DFT-PBEsol run on ZrNbCN (R3m), +2% biaxial strain in the (0001) plane, other dimensions held finished: calculated band-gap energy = 0.00 eV
MACE-MPA-0 (machine-learned potential) run on CsCl-type RbCl, +1.2% biaxial strain in the (110) plane finished: strain energy Es = 0.783 meV atom⁻¹, half-trace of the in-plane stress tensor (compression negative) = 0.321 GPa
BLYP run on CdZn3O4 (Pm), +1.5% biaxial strain in the (001) plane finished: calculated band-gap energy = 0.37 eV [observed: CdZn3O4 (alloy, P63mc): band gap = 2.46 eV (film, near-band-edge luminescence)]
WC run on Sn3PtS8, nanosheet finished: calculated direct band gap = 1.603 eV